[r²SCAN] Fe₂CoPt₃, (010)-cut slab, ~11 Å slab cut parallel to {110} of the tetragonal parent structure, with Cu occupying the outermost Fe sites: work function = 4.92 eV
[GGA-PBEsol] RhAl₂ (P6̄2m), (101̄0) surface, 6.1 Å thick layer: density of states within about 0.2 eV of the Fermi level = 0.467 states/eV per atom
[optB88-vdW] Hf₂ZrRhAu₂Al₃ (Amm2): computed band gap = 0.00 eV
[HISS] TmNiSb (F4̄3m): computed band gap = 0.00 eV; vs measured: band gap 0.26 eV (polycrystal, 97% dense, Arrhenius fit of the intrinsic resistivity above 750 K)
[WC] Ge₂Te₃ (R3̄m), (112̄0) surface, 6.1 Å thick layer: density of states within about 0.2 eV of the Fermi level = 0.419 states/eV per atom
[rMS-RPBEl] SrAuSbSe₃ (P2₁/m), (010) surface, 4.0 Å thick layer: work function = 4.66 eV
[GGA-PBEsol] MgBi₂Te₄, two-dimensional structure: ionization energy = 5.31 eV
[r²SCAN] ilmenite LiNbO₃, iridium dopant on a lithium site (Ir_Li), 1 in every 8 substituted: lattice constant a = 5.203 Å, lattice constant c = 14.18 Å, mean distance from the doped site to its 6 nearest neighbours = 2.113 Å, change in volume per atom = 0.045 %
[r²SCAN] CsNaCd₂Sb₂ (P3̄m1), (112̄0) surface, 12.1 Å thick layer: ionization energy = 3.73 eV
[AM05] Rb5CuBi2 (R-3m): volume = 41.8 Å³/atom
[TM] BiInMn2O6 (R3), Co substituting for Mn (site 1 of 2), 1 in 8 (remark: doubtful: it includes the strain energy of another functional's geometry): substitution energy = 1.63 eV
[vdW-DF2] FeC6N6H8O2 (C2/m), S substituting for N (next to 2 C), 1 in 12: net spin moment of the cell = 9 μB, largest spin moment on one atom = 3.736 μB
[AM05] CdZn5S5Se (R3), neutral Se-on-Zn antisite (site 2 of 3), 24-atom cell, from the pure elements (remark: doubtful: it includes the strain energy of another functional's geometry): defect formation energy = 3.23 eV
[GGA-PBEsol] Sr₃VSi₂O₈ (P3̄m1), neutral vacant strontium site (Va_Sr) (23-fold site), supercell size: 42 atoms (remark: doubtful: the cell's symmetry or starting geometry may have kept it from a lower structure): largest spin moment on one atom = 1.812 μB
[HSE] Zn₄S₂SeTe (Pmm2), neutral vacant sulfur site (Va_S), supercell size: 32 atoms: computed widest gap near the Fermi level = 2.008 eV, computed gap between filled and empty levels = 2.008 eV
[GGA-PBEsol] WSi5C6 (P2), B substituting for C (next to 3 Si and 1 W), 1 in 12: density of states within about 0.4 eV of the Fermi level = 0.351 states/eV per atom